When the Ge2Si2TiW (100) surface (C2) (8.3 Å thick layer) is calculated with PBE (remark: doubtful: it includes the strain energy of another functional's geometry), the surface energy is 1.42 J/m².
When GaInSSe (R3m) is calculated with PBE+D3(BJ), the hole mass (harmonic mean over directions) is 0.246 m_e.
We ran PBEsol on the Co2CuNi (100) surface (I4/mmm) (6.9 Å thick layer) and found that its mean distance to the nearest neighbour is 2.383 Å, its distance between the film's outermost nuclei is 5.297 Å and its shortest distance between two atoms is 2.337 Å.
We ran LDA on an atomically thin sheet of BiSe4Ta (P2/m) (2L) (remark: doubtful) and found that its density of states within about 0.2 eV of the Fermi level is 0.140 states/eV per atom.
We ran HSE06 on the SSeSn2 (100) surface (Pmn2_1) (8.2 Å thick layer) and found that its calculated smallest direct gap is 1.545 eV.
We ran PBE on the (001) surface of B19 WIr (Pmma) (4.9 Å film) and found that its surface energy is 2.44 J/m².
When the Al5As4P (100) surface (I-4) (17.8 Å thick layer) is calculated with PBE, the electron affinity is 4.38 eV.
When the 2H-SeZn (10-10) surface (6.9 Å thick layer) is calculated with LDA, the electron affinity is 3.82 eV. In experiments on SeZn (F-43m), the electron affinity is 3.9 eV.
When P on the C site (site 8 of 8) in C2SiTi (P3m1) (site fraction 1/24) is calculated with PBEsol (remark: doubtful: it includes the strain energy of another functional's geometry), the substitution energy is -0.29 eV.
When Hf3O4S2Te2Zr (P1) is calculated with PBE (remark: doubtful: it includes the strain energy of another functional's geometry), the formation energy is -2.23 eV per atom.
We ran PBEsol on a neutral Ta vacancy (site 1 of 2) in Sr2CaTa3O9 (P4/mmm) (30-atom cell) and found that its density of states within about 0.4 eV of the Fermi level is 0.073 states/eV per atom.
When the CuNaSe (100) surface (P4/nmm) (8.1 Å thick layer) is calculated with r²SCAN, the mean distance to the nearest neighbour is 2.542 Å, the distance between the film's outermost nuclei is 6.140 Å and the shortest distance between two atoms is 2.386 Å.
We ran PBE+D3(BJ) on PtS8Sn2V (P2) (remark: doubtful: the cell's symmetry or starting geometry may have kept it from a lower structure) and found that its density of states within about 0.4 eV of the Fermi level is 0.360 states/eV per atom.
We ran HSE06@PBE on the corundum-type Ga2O3 (0001) surface (6.7 Å thick layer) and found that its calculated band gap is 4.73 eV. Measurements on bulk Ga2O3 (α, corundum, R-3c) find a band gap of 5.1 eV.
We ran PBEsol on a neutral Al vacancy defect (next to 1 As and 3 P) in Al2AsP (P3m1) (supercell of 36 atoms) (remark: doubtful: the moment doesn't fit the electron count, so bands are partly filled on this k-mesh) and found that its net spin moment of the cell is 1.248 μB and its largest spin moment on one atom is 0.103 μB.
We ran r²SCAN on Ti on the Nb site in fergusonite NbO4Y (C2/c) (site fraction 1/4) and found that its lattice constant a is 7.053 Å, its lattice constant b is 10.95 Å, its lattice constant c is 5.069 Å, its mean distance from the doped site to its 4 nearest neighbours is 1.867 Å and its change in volume per atom is -0.774 %.
We ran r²SCAN on the PdSn4 (001) surface (Ccce) (9.6 Å thick layer) and found that its density of states within about 0.2 eV of the Fermi level is 0.448 states/eV per atom.
When HfZr3N4 (Cmmm) is calculated with PBE, the density of states within about 0.4 eV of the Fermi level is 0.332 states/eV per atom.
We ran EAM (force field) on a neutral lattice vacancy in face-centered cubic Pd (27-atom supercell, referenced to the pure elements) and found that its formation energy is 1.49 eV. As measured, Pd (fcc, Fm-3m) has a vacancy formation energy of 1.85 eV.
We ran LDA on Mn on the Sn site in Ge3Sn (P-3m1) (site fraction 1/8) (remark: doubtful: the moment doesn't fit the electron count, so bands are partly filled on this k-mesh) and found that its net spin moment of the cell is 4.068 μB and its largest spin moment on one atom is 3.979 μB.
We ran r²SCAN on Ag2S (P4_32_12) and found that its volume is 20.1 Å³ per atom. As measured, Ag2S (P21/c) has a volume of 18.93 Å³/atom (diffraction).
When As2BaCuRu (I-4m2) is calculated with PBE, the formation energy is -0.49 eV per atom.
We ran LDA on a neutral N interstitial in 3C-Ag (supercell of 27 atoms) (remark: doubtful) and found that its density of states within about 0.4 eV of the Fermi level is 0.326 states/eV per atom.
When AlN (Fm-3m) is calculated with PBEsol, the calculated band gap is 4.55 eV. Experiment gives AlN (2H, P63mc) a band gap of 6.2 eV (direct).
When the Ge2O8SiZr (010) surface (Cmmm) (9.6 Å thick layer) is calculated with HSE06@PBE, the calculated band gap is 3.84 eV.
When the hexagonal MoP (11-20) surface (9.6 Å thick layer) is calculated with PBE, the density of states within about 0.2 eV of the Fermi level is 0.876 states/eV per atom.
We ran PBE on the (100) surface of ZrTiSi2 (Pmn21) (5.6 Å film) and found that its work function is 3.87 eV.
When B3InN2P2 (P2_1/m) is calculated with r²SCAN+D3(BJ), the mean distance from In to its 3 nearest neighbours is 2.086 Å.
When Si on the N site in GaN2Sc (R-3m) (7.14% Si doping) is calculated with PBE, the lattice constant a is 3.234 Å, the lattice constant c is 15.17 Å, the mean distance from the doped site to its 6 nearest neighbours is 2.551 Å and the change in volume per atom is 7.548 %.
When the neutral S self-interstitial in MoReS8Sn2 (Pmm2) (24-atom supercell, referenced to the pure elements) is calculated with PET-OMat-S (machine-learned potential) (remark: doubtful: it includes the strain energy of another functional's geometry), the formation energy is 0.81 eV.
We ran PBE on cubic perovskite O3PbTi and found that its highest zone-centre vibration of the computed cell is 765.3 cm⁻¹.
When the Ge2IrNiTi2 (100) surface (Pmn2_1) (7.7 Å thick layer) is calculated with r²SCAN, the work function is 4.51 eV.